Computed values

LaScIn$_2$O$_6$ (space group R-3) by PBEsol => atomic volume 14.9 A^3/atom
Ruddlesden–Popper Sr3Ti2O7 (space group I4/mmm), -0.8% biaxial strain in the (001) plane by rigid-ion Morse (force field) => atomic volume 13.0 A^3/atom; vs experiment: unstrained Sr3Ti2O7 (I4/mmm): volume = 12.92 Å³/atom (diffraction)
MgIn$_2$SeS$_2$Te (space group P1) by r2SCAN => lowest q = 0 optical phonon frequency ν$_{opt}$ (minus sign if imaginary) 64.63 cm-1, ε$_∞$ (isotropic average) 5.761, polarization-averaged long-wavelength refractive index 2.400
Li$_2$Cd$_2$BrCl$_5$ (space group P1) by PBEsol => atomic volume 21.8 A^3/atom
TaNbCN (space group P6$_3$mc) by MACE-MPA-0 (machine-learned potential) => C$_{44}$ 128.0 GPa, Poisson's ratio (Voigt–Reuss–Hill average) 0.318, longitudinal wave velocity of the polycrystalline aggregate 6.728 km s⁻¹, v$_t$ (polycrystal) 3.475 km s⁻¹, θ$_D$ from the mean sound velocity 521.0 K
BaSrPtCl (space group P21/m) by MACE-MPA-0 (machine-learned potential) => atomic volume 31.5 A^3/atom
Hf$_5$TiSn$_2$ (space group I4/mmm) by GAM => enthalpy of formation -0.24 eV per atom
CsGaGeSeS$_3$ (space group P1) by PBEsol => low-frequency dielectric constant 10.7
MgTeO$_4$ (space group I-4) by MACE-MPA-0+D3(BJ) (machine-learned potential) => C$_{44}$ 4.56 GPa, Poisson's ratio (Voigt–Reuss–Hill average) 0.318, longitudinal wave velocity of the polycrystalline aggregate 2.776 km s⁻¹, v$_t$ (polycrystal) 1.435 km s⁻¹, θ$_D$ from the mean sound velocity 174.0 K
Cs$_2$MoF$_5$ (space group P4/mmm), biaxial ε$_∥$ = +1.5%, (001) plane by r²SCAN+SOC (remark: not the ground state) => magnetization M 0.37 μ_B/atom
In$_6$Bi$_2$SbTe$_2$Se (space group Cm) by r2SCAN => mass per unit volume 7.430 g cm⁻³, ⟨d$_{NN}$⟩ 2.997 Å, cell parameter a 13.66 Å, unit cell dimension b 6.180 Å, unit-cell edge length c 8.707 Å, lattice angle β of the conventional cell 108.1 degrees
Sc$_2$AuZn (space group P4/mmm) by MACE-MPA-0 (machine-learned potential) => lowest q = 0 optical phonon frequency ν$_{opt}$ (minus sign if imaginary) 16.61 cm-1
Zr$_2$SSe$_3$ (space group P-3m1) by r²SCAN+rVV10 => mass per unit volume 4.998 g cm⁻³, ⟨d$_{NN}$⟩ 2.640 Å, cell parameter a 7.515 Å, unit-cell edge length c 6.132 Å, mean distance d$_{avg}$ of the 6 nearest atoms from the Zr site 2.660 Å
SnAu$_2$Sb (space group Pm) by r²SCAN+D3(BJ) (remark: doubtful: it includes the strain energy of another functional's geometry) => enthalpy of formation -0.05 eV per atom
ZrTi2B2 (space group I4/mmm) by r2SCAN => theoretical VBM–CBM gap 0.00 eV
cubic ReO3 (space group Pm-3m), at 3 GPa by HSE06 => lowest q = 0 optical phonon frequency ν$_{opt}$ (minus sign if imaginary) 383.3 cm-1
zinc-blende MgSe (space group F-43m), +3.6% shear strain between [001] and [110] by r2SCAN => ⟨d$_{NN}$⟩ 2.561 Å, minimum first-shell distance around Se 2.561 Å, maximum first-shell Se–neighbour separation r$_{max}$ 2.584 Å
AgCNS (space group R3m) by r²SCAN+SOC => atomic volume 22.7 A^3/atom; vs experiment: AgCNS (C2/c): volume = 18.00 Å³/atom (293 K, diffraction)
Ag4Cl3Br (space group I-42m), +1.5% uniaxial strain along [001], other dimensions held by HISS => theoretical direct gap E$_g$,dir 3.252 eV
ReMo$_3$S$_4$Se$_2$Te$_2$ (space group P3m1) by r²SCAN+D3(BJ) => atomic volume 20.4 A^3/atom
Nb$_2$Ru (space group P-3m1) by HSE06 => C$_{33}$ 348.8 GPa, C$_{44}$ 133.6 GPa, Poisson's ratio (Voigt–Reuss–Hill average) 0.310, longitudinal wave velocity of the polycrystalline aggregate 6.206 km s⁻¹, v$_t$ (polycrystal) 3.253 km s⁻¹, θ$_D$ from the mean sound velocity 428.9 K
Pd$_2$B (space group Pnnm) by r2SCAN => lowest q = 0 optical phonon frequency ν$_{opt}$ (minus sign if imaginary) 94.42 cm-1
Hf$_2$CuGa (space group Fm-3m) by PBEsol => bulk modulus B$_0$ 138 GPa
V$_3$Mo$_3$Sb$_2$ (space group R32) by PET-OMat-S (machine-learned potential) => G$_{VRH}$ 95.70 GPa, Young's modulus (Voigt–Reuss–Hill average) 246.4 GPa, C$_{11}$ 318.9 GPa, C$_{12}$ 130.9 GPa, C$_{13}$ 131.6 GPa, C$_{33}$ 314.5 GPa